First-principles data

LuO₂Rb (No. 194) by DFT (PBEsol) -> bulk modulus 92 GPa
CMoNTi (No. 164), substitutional Sn on the Ti site (Sn_Ti) (next to 6 N), 1 of 8 replaced by HSE06 hybrid DFT -> density of states within about 0.4 eV of the Fermi level 0.298 states/eV per atom
FePt₂W (No. 139), (100) surface, 3.8 Å thick by HSE06 hybrid DFT -> computed band gap 0.00 eV
CuIr₂Zn₅ (No. 139), substitutional Ru on the Ir site (Ru_Ir), 1 of 8 replaced by r2SCAN-L (remark: doubtful: it includes the strain energy of another functional's geometry) -> substitution energy 0.33 eV
Ca2CdAsBi (Cmc21), (010) surface, 8.1 Å film by r2SCAN+D3(BJ)-ATM -> electron affinity 2.18 eV
PdAuSb2 (P-3m1), (10-10) surface, 3.7 Å film by MS-B86bl -> density of states within about 0.2 eV of the Fermi level 0.225 states/eV per atom
CaLaCuTe3 (P21/m), (010) surface, 4.3 Å film by HSE06 hybrid DFT -> mean distance to the nearest neighbour 2.822 Å, distance between the film's outermost nuclei 3.484 Å, shortest distance between two atoms 2.585 Å
La4Pd2Ag5 (P-1), neutral Ag vacancy (site 3 of 3), 33-atom cell by r2SCAN meta-GGA -> density of states within about 0.4 eV of the Fermi level 0.683 states/eV per atom
Fe₂NiW (No. 119), (100) surface, 7.2 Å thick by HSE06 hybrid DFT -> work function 4.49 eV
GeTe2, (001) film, about 12 Å thick by r2SCAN meta-GGA -> electron affinity 4.80 eV
AlB₄Ti₃ (No. 47), substitutional In on the Al site (In_Al), 1 of 4 replaced by DFT (PBEsol) -> density of states within about 0.4 eV of the Fermi level 0.455 states/eV per atom
Nb₇O₉Sr (No. 123), neutral Nb-site vacancy (V_Nb) (site 2 of 3), 34-atom cell, μi = μi(pure element) by MACE-MPA-0 (machine-learned potential) -> formation energy 2.85 eV
O₇Sr₂V₂ (No. 12) by HSE06 hybrid DFT -> computed band gap 5.01 eV [measured: O7Sr2V2 (P-1): band gap 2.97 eV (powder, UV-visible absorption edge)]
MnRh2TeO8 (P2/m), neutral He interstitial, 24-atom cell by HSE06 hybrid DFT -> density of states within about 0.4 eV of the Fermi level 0.030 states/eV per atom, spin polarisation near the Fermi level 11.46 %, net spin moment of the cell 6 μB, largest spin moment on one atom 2.815 μB
Zr4Pt2NiPd (Pm) by N12 -> volume 18.1 Å³ per atom
In₃Zr₅ (No. 65) by DFT-LDA (remark: doubtful: it includes the strain energy of another functional's geometry) -> formation energy -0.31 eV per atom
CdGa₂HfO₆ (No. 164), (112̄0) surface, 3.4 Å thick by r2SCAN+D3(BJ)-ATM -> computed smallest direct gap 3.121 eV
CuAsSe2 (Pna21), (100) surface, 7.6 Å film by r2SCAN meta-GGA -> ionization potential 5.18 eV
CoMg7Zn (P-6) by r2SCAN-L -> density of states within about 0.4 eV of the Fermi level 0.549 states/eV per atom
AgCo₄Nb (No. 216), neutral Co on the Ag site (Co_Ag), 24-atom supercell by HSE06 hybrid DFT -> net spin moment of the cell 26.38 μB, largest spin moment on one atom 2.105 μB
Co4Ag4CuRu3 (Cm) by DFT (PBEsol) -> volume 13.5 Å³ per atom
IrNi₂Zn₃Zr₃ (No. 189), (101̄0) surface, 6.1 Å thick by HSE06 hybrid DFT -> density of states within about 0.2 eV of the Fermi level 0.736 states/eV per atom
C₃Hf₄S (No. 166), neutral Hf-site vacancy (V_Hf) (3-fold site), 32-atom cell, μi = μi(pure element) by rev-vdW-DF2 (remark: doubtful: it includes the strain energy of another functional's geometry) -> formation energy 3.32 eV
CaGa₂N₄Si (No. 121) by r2SCAN+rVV10 -> volume 11.6 Å³ per atom
AuO₂Sr (No. 12), neutral Sr-site vacancy (V_Sr), 24-atom cell, μi = μi(pure element) by DFT-LDA (remark: doubtful: it includes the strain energy of another functional's geometry) -> formation energy 7.83 eV
B₂W₃ (No. 127), (101) surface, 9.7 Å thick by optPBE-vdW -> work function 4.47 eV
S₂TeTl₂ (No. 36), (110) surface, 17.8 Å thick by HSE06 hybrid DFT -> computed band gap 1.41 eV
O₅Sc₂Zn₂ (No. 160), neutral O-site vacancy (V_O) (site 1 of 5), 36-atom cell, μi = μi(pure element) by r2SCAN+rVV10 -> formation energy 6.35 eV
CdI₂, neutral Cd-site vacancy (V_Cd) in a sheet, 36-atom supercell by HISS -> ionization potential 7.17 eV
SrAgCu2Sb2 (P-3m1), La substituting for Sr, 1 in 4 by DFT (PBEsol) -> substitution energy -0.61 eV
YbHg2 (P6/mmm) by HSE06 hybrid DFT -> density of states within about 0.4 eV of the Fermi level 0.378 states/eV per atom
Pb₇S₆Se (No. 148), neutral Pb-site vacancy (V_Pb) (next to 6 S), 28-atom cell, μi = μi(pure element) by vdW-DF-cx (remark: doubtful: it includes the strain energy of another functional's geometry) -> formation energy 2.27 eV